At the GW (G0W0 from PBE) level, LaOI in P4/nmm shows a calculated minimum direct energy gap of 5.417 eV. In experiments on it, the optical gap is 4.82 eV (powder, diffuse reflectance edge).

At the DFT (PBE) level, Al2O6SrZr in P4/mmm, tetragonal shows a calculated minimum direct energy gap of 2.307 eV.

At the DFT (LDA) level, Cs2F3I3Pt in Fmm2, orthorhombic shows a calculated minimum direct energy gap of 0.676 eV.

According to PBE0, BrCl2CsPb perovskite in P4/mmm, tetragonal (+2.4% (100) biaxial strain) has a calculated minimum direct energy gap of 3.507 eV. In the lab, unstrained BrCl2CsPb (alloy, Pnma) shows a band gap of 2.88 eV.

At the HSEsol level, CdK2Se4Si in I-4, tetragonal (+1.5% strain along the [110] axis, no transverse cell relaxation) shows a calculated minimum direct energy gap of 2.780 eV.

At the hybrid DFT (HSE06) level, Al3V3N8 in Pm (+1.5% biaxial strain in the (100) plane) shows a calculated minimum direct energy gap of 1.583 eV.

At the HSEsol level, Ge3Si in P-6m2 (-1.5% uniaxial strain along [0001]) shows a calculated minimum direct energy gap of 0.787 eV.

According to DFT (LDA), InGaO3 in R32 (-1.2% biaxial strain in the (0001) plane) has a calculated minimum direct energy gap of 1.556 eV. Experiment gives unstrained InGaO3 (β-Ga2O3 type, C2/m) a band gap of 3.3 eV (approximate).

At the HSE06@PBE level, AlInO3 in I4/mcm, tetragonal (at the lattice parameters of YAlO3) shows a calculated minimum direct energy gap of 1.682 eV.

According to hybrid DFT (HSE06), an atomically thin sheet of CdF4Zn has a calculated minimum direct energy gap of 6.204 eV.

At the hybrid DFT (HSE06) level, GeO4Zr in P4/nbm, tetragonal shows a calculated minimum direct energy gap of 5.424 eV.

At the DFT (r2SCAN) level, BaMgO6Sn2 in P4/mmm, tetragonal shows a calculated minimum direct energy gap of 2.118 eV.

According to PBE0, LiLaV2O7 in I-4m2 has a calculated minimum direct energy gap of 2.510 eV.

At the LAK level, wurtzite GeSi in P6_3mc, hexagonal shows a calculated minimum direct energy gap of 1.167 eV.

According to hybrid DFT (HSE06), Ba2O6SnTi in P4/mmm, tetragonal has a calculated minimum direct energy gap of 3.452 eV.

At the GW (G0W0 from PBEsol) level, NaI in Pm-3m shows a calculated minimum direct energy gap of 4.621 eV. Measurements on NaI (Fm-3m) find an optical gap of 5.6 eV (lowest absorption peak).